{"compound": "ZnSe", "space_group": "I4̄m2", "method": "PET-OMAD-S+D3(BJ) (machine-learned potential)", "volume per atom [Å³ per atom]": 21.7, "measured": "ZnSe (F-43m): volume = 22.55 Å³/atom (diffraction)"}
{"compound": "quartz-type GeO₂", "method": "MACE-MPA-0 (machine-learned potential)", "volume per atom [Å³ per atom]": 14.4, "measured": "volume = 13.54 Å³/atom (298 K, diffraction)"}
{"compound": "hexagonal diamond Si", "method": "GFN1-xTB (tight binding)", "volume per atom [Å³ per atom]": 22.0, "measured": "Si (Fd-3m): volume = 20.02 Å³/atom (diffraction)"}
{"compound": "C49 TiSi₂", "space_group": "Cmcm", "method": "MACE-MPA-0 (machine-learned potential)", "volume per atom [Å³ per atom]": 14.3, "measured": "TiSi2 (Fddd): volume = 14.14 Å³/atom (diffraction)"}
{"compound": "CuAu-ordered GaInP₂", "space_group": "P4̄m2", "method": "PET-OMAD-S (machine-learned potential)", "volume per atom [Å³ per atom]": 22.7}
{"compound": "Al₂In₆Te₇S", "space_group": "Amm2", "method": "PBEsol", "volume per atom [Å³ per atom]": 29.6}
{"compound": "BiSb3S2Te4", "space_group": "Cm", "method": "LDA", "volume per atom [Å³ per atom]": 28.7}
{"compound": "Mg₂PBr", "space_group": "P6̄m2", "method": "PBEsol", "volume per atom [Å³ per atom]": 24.2}